compound  space group  theory  result  measured
orthorhombic potassium sodium lanthanum phosphide (K2NaLaP2)  Ibam, orthorhombic  DFT-r2SCAN  total magnetic moment per atom 0.00 μB per atom  -
orthorhombic copper gallium selenide (CuGaSe2)  Pmc21, orthorhombic  DFT-HSE06  mean atomic volume 22.2 Å³ per atom  CuGaSe2 (I-42d): volume 21.76 Å³/atom (293 K, diffraction)